Computed values

CuSiO2F2 [Imma] by r²SCAN+rVV10 => cell volume per atom 12 Å³/atom
tetragonal LuCrF$_5$ [P4/m, No. 83] by r²SCAN+U => cell volume per atom 20 Å³/atom
tetragonal LaBeAl$_3$ [I4mm, No. 107] by DFT-r2SCAN => cell volume per atom 19 Å³/atom
orthorhombic KSCN [Pbcm, No. 57] by r²SCAN+rVV10 => cell volume per atom 20 Å³/atom [experiment: volume 20.93 Å³/atom (diffraction)]